Calculated properties

Cu3Au-type TiPt3 / PBEsol / average volume per atom 14.8 Å³ per atom [measured: volume 14.80 Å³/atom (diffraction)]
Ca2Ti2As2OCl2 [I4/mmm], (001) in-plane biaxial strain of +1.5% / PBEsol / ε⊥ (normal to the (001) plane) -1.080 %
BaAl2HfO6 [R32] / SCAN / hole conductivity effective mass (directional harmonic mean) 1.057 m₀
MnFeAu4Ga2 [P4/mmm] / HISS / N(E) within ~0.2 eV of EF 0.236 states/eV per atom / near-EF spin polarization -20.06 % / highest spin magnetic moment among all atomic sites 4.492 μB
TiFeCoSi [P42/mmc] / PBEsol / N(E) within ~0.4 eV of EF 0.743 states/eV per atom / energy per atom referenced to the F-43m atomic arrangement 95.68 meV per atom
WMoRu2 [P4/mmm] / PBEsol / C13 249.7 GPa / C33 460.6 GPa / C44 161.2 GPa / Voigt-Reuss-Hill Poisson ratio ν_VRH 0.312 / longitudinal sound velocity vl (polycrystalline) 6.025 km s⁻¹ / polycrystalline shear wave velocity 3.151 km s⁻¹
Na2ZnSnSe4 [Fmm2] / HSEsol / theoretical band gap Eg 1.63 eV
Cu5AuAg2In6Sn2 [Fmm2], (010) in-plane biaxial strain of +1.2% / PBEsol (remark: doubtful) / N(E) within ~0.4 eV of EF 0.301 states/eV per atom / E_strain 1.462 meV per atom
Ti2Fe3Al [P4/mmm], under uniaxial strain of +1% in the [001] direction / r2SCAN / mean ε_trans -0.219 %
MgTi3Cu4 [R-3m] / rMS-RPBEl / total magnetic moment per atom 0.30 Bohr magnetons per atom
Nb3AlN [Cmcm] / PET-MAD-S 1.6 (machine-learned potential) / average volume per atom 14.6 Å³ per atom
NpNi2Si2 [I4/mmm], (110) in-plane biaxial strain of +1.5% / PBEsol+SOC (remark: doubtful: the average over energy may be far from the value at the Fermi level itself, and can even change the other way) / N(E) within ~0.4 eV of EF 1.492 states/eV per atom
InBPSb [P3m1], under uniaxial strain of -3.6% in the [1-100] direction / r2SCAN / mean ε_trans 0.717 %
MgCr3VS8 [R3m] / HSE12 / highest spin magnetic moment among all atomic sites 3.057 μB
Mg5Ni3O8 [R-3m], spins parallel / B3LYP / theoretical band gap Eg 4.70 eV
Nb2W2CN2 [C2], atomic ordering with Imm2 symmetry / r2SCAN+SOC / N(E) within ~0.4 eV of EF 0.357 states/eV per atom
C12H12Cl12 [P-1] / HSE06 (remark: doubtful) / electron band mass 2.38 m₀
alpha-oxygen / mBJ / highest spin magnetic moment among all atomic sites 0.891 μB
Zr2Mo2C3 [R-3m] / HISS / theoretical band gap Eg 0.00 eV
C16H8Br8GaS4Se8 [C2/c] / HSE06+D3(BJ) / theoretical band gap Eg 0.00 eV
Sr2Co3O5 [Immm] / PBEsol / density 6.013 g/cm³ / average nearest-neighbor distance 2.039 angstrom / lattice constant a 3.388 angstrom / b lattice parameter 3.948 angstrom / cell parameter along the c axis 17.84 angstrom / avg. 1NN shell distance (Co site) 1.975 angstrom
Co2Si3Ge [Pn-3m] / HSE06 / theoretical band gap Eg 0.00 eV
L12 Fe3Ga [Pm-3m], under uniaxial strain of +0.75% in the [111] direction / LDA / N(E) within ~0.2 eV of EF 0.752 states/eV per atom / Fermi-surface average of vF 2.585 10⁵ m/s / near-EF spin polarization 7.04 % / highest spin magnetic moment among all atomic sites 2.191 μB / E_strain 0.637 meV per atom / uniaxial stress (+ tensile, − compressive) 2.532 GPa [measured: unstrained Fe3Ga (Fm-3m): ordered moment 2.18 μB (for Fe, 298 K, site D)]
Heusler TiPd2Al [Fm-3m] / r2SCAN / average volume per atom 15.0 Å³ per atom